Calculated properties

In the lab, BeSiN2 (Pna21) at ambient pressure shows a volume of 8.36 Å³/atom (diffraction). At the GGA-PBEsol level, orthorhombic BeSiN2 (external pressure of 2.5 GPa) shows an atomic volume of 8.2 Å3/atom.
At the HSE level, AlTi5 [P-6m2] (external pressure of 10 GPa) shows an atomic volume of 15.9 Å3/atom.
According to optPBE-vdW, BaAuIn3 [I4mm] (under biaxial strain of +2% in the (110) plane) has an atomic volume of 29.8 Å3/atom.
According to GGA-PBEsol, In2SSeTe [Cm] has an atomic volume of 30.0 Å3/atom.
At the MACE-MPA-0+D3(BJ) (machine-learned potential) level, CoAsO4 [C2/m] shows an atomic volume of 10.7 Å3/atom.
At the r²SCAN+D3(BJ) level, HfSe2 [R-3m] shows an atomic volume of 25.7 Å3/atom.
At the SevenNet-l3i5+D3(BJ) (machine-learned potential) level, Zn6S3Se2Te [P3m1] (under biaxial strain of +0.75% in the (0001) plane) shows an atomic volume of 22.2 Å3/atom.
At the r²SCAN level, CuCo5 [P-62m] shows an atomic volume of 10.8 Å3/atom.